First-principles data

* Li<sub>2</sub>TaNbO<sub>6</sub> [R3]: PET-MAD-S 1.6 (machine-learned potential) volume 10.5 A^3/atom
* ZrNbN2 [P-6m2]: PBEsol computed VBM–CBM gap 0.00 eV
* WNbSe<sub>2</sub>Te<sub>2</sub> [P3m1], +0.8% (0001) biaxial strain: rev-vdW-DF2 unit-cell parameter a 3.523 Å, c-axis lattice parameter 26.85 Å, ρ<sub>calc</sub> 7.938 g/cm³, mean nearest-neighbour (NN) spacing 2.666 Å, minimum first-shell coordination distance d<sub>min</sub> of Se 2.577 Å, longest Se–neighbour distance in the first coordination sphere 2.624 Å
* MgPbO2 [P4mm]: LDA electron effective mass 0.37 m0
* Cu2Al2SbPCl2 [C2], -1.6% biaxial strain in the (100) plane: GLLB-SC computed lowest direct band-gap energy E<sub>dir</sub> 2.580 eV
* InGa<sub>3</sub>Al<sub>2</sub>P<sub>6</sub> [Cm]: GFN1-xTB (tight binding) bulk modulus K 70 GPa
* Pb<sub>4</sub>SnSe<sub>5</sub> [I4/mmm]: LDA unit-cell parameter a 4.254 Å, c-axis lattice parameter 30.10 Å, ρ<sub>calc</sub> 8.184 g/cm³, mean nearest-neighbour (NN) spacing 2.989 Å, minimum first-shell coordination distance d<sub>min</sub> of Sn 2.946 Å, longest Sn–neighbour distance in the first coordination sphere 3.008 Å
* HfZrTe2Se2, sheet, +0.8% biaxial strain in its plane: PW91 vacuum work function 4.89 eV
* Co<sub>2</sub>MoVSb<sub>4</sub> [P-6m2]: PW91 ΔH<sub>f</sub> 0.16 eV atom⁻¹
* Co3Ni4Ge4 [P3m1]: r²SCAN DOS within ~0.4 eV of E<sub>F</sub> 0.808 states/eV per atom
* CaHgZn<sub>2</sub>S<sub>4</sub> [P3m1]: PBE (remark: doubtful) ε<sub>∞</sub> (isotropic average) 6.115, static refractive index n(0) averaged over directions 2.473
* TaWC [P3m1]: r²SCAN DOS within ~0.2 eV of E<sub>F</sub> 0.324 states/eV per atom, avg. Fermi velocity v<sub>F</sub> 6.893 10⁵ m/s
* TlFeO3 [R-3c], -1% biaxial strain in the (10-10) plane: MACE-MPA-0 (machine-learned potential) volume 12.3 A^3/atom; vs measured: unstrained TlFeO3 (Pnma): volume 11.28 Å³/atom (diffraction)
* CaF2-type nickel disilicide: AM05 volume 13.0 A^3/atom; vs measured: volume 13.17 Å³/atom (diffraction)
* LiInOTe [Pmm2], -0.8% (001) biaxial strain: LDA unit-cell parameter a 3.678 Å, b lattice parameter 4.029 Å, c-axis lattice parameter 5.421 Å, ρ<sub>calc</sub> 5.485 g/cm³, mean nearest-neighbour (NN) spacing 2.251 Å, minimum first-shell coordination distance d<sub>min</sub> of O 2.087 Å
* Sb<sub>2</sub>S<sub>3</sub> (diantimony trisulfide), ultrathin sheet, +1.5% in-plane biaxial strain: optB88-vdW E<sub>vac</sub> − E<sub>CBM</sub> 4.54 eV